Zr5Si3B [P6_3/mcm] by PBE => bulk modulus 137 GPa
IrEuSi3 [I4mm] by PBE => bulk modulus 116 GPa
VZrGe [P4/nmm] by r2SCAN => bulk modulus 158 GPa
GaCuMn [P6_3/mmc] by r2SCAN => bulk modulus 113 GPa
UTlO3 [Pm-3m] by r2SCAN => bulk modulus 148 GPa
Cu2SiSe3 [Cc] by r²SCAN+rVV10 => bulk modulus 76 GPa
SnAgSc [F-43m] by r2SCAN => bulk modulus 85 GPa
GdIrPt [P4122] by r2SCAN => bulk modulus 189 GPa
CoYB4 [Cmcm] by r2SCAN => bulk modulus 220 GPa
SiBCP [R3m] by PBE => bulk modulus 184 GPa
iridium(IV) oxide (IrO2) [P4_2/mnm] by r2SCAN => bulk modulus 299 GPa
Sr2C3ON4(CO3) [P1] by r²SCAN+rVV10 => bulk modulus 71 GPa
NbKrIBr4 [P-1] by r²SCAN+rVV10 => bulk modulus 10 GPa
NiCdFr2F6 [R-3m] by r²SCAN+U => bulk modulus 57 GPa
AuK2BS4 [I4/mcm], no spin by r2SCAN => bulk modulus 35 GPa
half-Heusler RuVSb by r²SCAN+rVV10 => bulk modulus 181 GPa
Ce2Ru5B4 [Fmmm], no spin by r2SCAN => bulk modulus 201 GPa
NpAgKS3 [Cmcm] by r2SCAN => bulk modulus 33 GPa
HgB2O4 [C2/c] by r2SCAN => bulk modulus 50 GPa
Os2SbAsTe2 [P-1] by r2SCAN => bulk modulus 133 GPa
r-boron monosulfide by r²SCAN+rVV10 => bulk modulus 60 GPa [experimental value: bulk modulus 42.2 GPa (rhombohedral r-BS, powder, 300 K, synchrotron X-ray diffraction in diamond anvil cell)]
V3MnB2 [Amm2], no spin by r2SCAN => bulk modulus 271 GPa
1T-HfTe2 [P-3m1] by r²SCAN+rVV10 => bulk modulus 28 GPa
ReTl2F6 [Fm-3m] by r²SCAN+rVV10 => bulk modulus 27 GPa